Calculated properties

Compound, Space group, Case, Theory, Result, experimental value
aluminum nitride (AlN), #194, starting from the NiAs-type structure, SCAN, calculated band gap Eg 5.68 eV, "AlN (phase not stated): band gap 6.2 eV (extrapolated to 0 K, Varshni fit)"
PdNi7, #47, -, DFT (PBE), DOS near EF (about ±0.2 eV) 1.683 states/eV per atom; spin polarization near EF -79.99 %; largest single-site spin moment (m_max) 0.680 μ_B, -
low clinoenstatite magnesium metasilicate, -, "biaxial ε∥ = -1.6%, (010) plane", r2SCAN meta-GGA, strain energy Es 4.414 meV per atom; average in-plane stress (σxx + σyy)/2 (tensile > 0) -4.350 GPa, -
zinc-blende gallium nitride, #216, -, DFT (PBE), G_Hill 102.5 GPa; Young's modulus (Voigt–Reuss–Hill average) 256.4 GPa; relative energy vs. the wurtzite polymorph 5.25 meV per atom; VRH Poisson's ratio 0.251; Vickers hardness predicted by an empirical model 15.47 GPa, "Knoop hardness 1830 kgf/mm² (zincblende); GaN (F-43m): Young's modulus 293 GPa (film, Berkovich nanoindentation); GaN (P63mc): shear modulus 118 GPa, Poisson's ratio 0.183 (298 K)"
rhombohedral potassium niobate, #160, "ε = +2% along [0001], all other strain components zero", HSE06@PBE, calculated band gap Eg 4.42 eV, -
ordered AlP0.75As0.25, #8, -, DFT (PBE), shortest bond length from P to its first coordination sphere 2.375 Å; maximum distance from P to its first-shell neighbors 2.402 Å, -
BaCd, #221, -, DFT (PBE), density ρ 5.431 g/cm3; average nearest-neighbor distance 3.674 Å; lattice parameter along the a axis 4.242 Å; ⟨d⟩ from the Ba site to its 8 NNs 3.674 Å, a = 4.207 Å (CsCl type)
Zr2FeNi3, #166, -, EAM (force field), G_Hill 73.22 GPa; Young's modulus (Voigt–Reuss–Hill average) 190.9 GPa; c11 281.5 GPa; c12 115.2 GPa; c13 101.4 GPa; c33 263.2 GPa, -
TaW4Mo3, #65, -1% [010] uniaxial strain, r2SCAN meta-GGA, lattice parameter along the a axis 3.189 Å; unit-cell edge length b 4.469 Å; lattice parameter c 18.00 Å; density ρ 15.59 g/cm3; average nearest-neighbor distance 2.740 Å; shortest bond length from Mo to its first coordination sphere 2.735 Å, -
TiMo3Ge8, Pm, -3% uniaxial strain along [100], DFT (PBEsol), volume per atom 15.5 Å^3/atom, -
ordered Cd0.5Zn0.5Se0.5Te0.5, #160, "biaxial ε∥ = -1.2%, (10-10) plane", HSE06+D3(BJ)-ATM, calculated band gap Eg 1.55 eV, -
niobium arsenide (NbAs), #109, "biaxial ε∥ = -2%, (001) plane", DFT (PBEsol), strain energy Es 13.91 meV per atom; average in-plane stress (σxx + σyy)/2 (tensile > 0) -6.471 GPa, -
CoNiGeSi, #26, -1.5% [100] uniaxial strain, DFT (PBEsol), DOS near EF (about ±0.2 eV) 0.367 states/eV per atom; strain energy Es 0.354 meV per atom; applied uniaxial stress (σ > 0 for tension) -0.677 GPa, -
Ti2CN, #123, +1% [100] uniaxial strain, r2SCAN meta-GGA, volume per atom 9.8 Å^3/atom, -
ordered SnS1.5Se0.5, #156, -, SevenNet-l3i5+D3(BJ) (machine-learned potential), volume per atom 23.9 Å^3/atom, -
HfTaAlC, P-3m1, on the lattice of TiTaAlC, DFT (PBEsol), DOS near EF (about ±0.2 eV) 0.317 states/eV per atom, -
silica (SiO2), #181, "ε = +1% along [11-20], all other strain components zero", r2SCAN meta-GGA, average nearest-neighbor distance 1.612 Å; shortest bond length from Si to its first coordination sphere 1.612 Å; maximum distance from Si to its first-shell neighbors 1.614 Å, -
LaY2N3, #164, -, DFT (PBEsol), density ρ 6.405 g/cm3; average nearest-neighbor distance 2.476 Å; lattice parameter along the a axis 3.517 Å; lattice parameter c 8.682 Å; ⟨d⟩ from the La site to its 6 NNs 2.569 Å, -
anhydrite II (calcium sulfate), -, "biaxial ε∥ = -0.5%, (100) plane", DFT (PBEsol), strain energy Es 0.554 meV per atom; average in-plane stress (σxx + σyy)/2 (tensile > 0) -0.908 GPa, -
MnNiTi2O6, #146, -, rigid-ion Morse (force field), volume per atom 10.5 Å^3/atom, -
CaSnS3, #99, lattice fixed to that of CaTiS3, DFT (PBE), average nearest-neighbor distance 2.498 Å; ⟨d⟩ from the Sn site to its 5 NNs 2.472 Å, -
NbMoN2, #25, "biaxial ε∥ = -1.2%, (001) plane", optB88-vdW, volume per atom 10.5 Å^3/atom, -
hexagonal diamond (carbon), -, pressure: 8 GPa, PBEsol+D3, volume per atom 5.5 Å^3/atom, C (P63/mmc) at ambient pressure: volume 5.66 Å³/atom (diffraction)
CaF2-type cobalt disilicide, -, "+2% (001) biaxial strain, out-of-plane dimension fixed", DFT (PBE), DOS near EF (about ±0.2 eV) 0.358 states/eV per atom; Fermi-surface average of vF 7.232 10⁵ m/s, -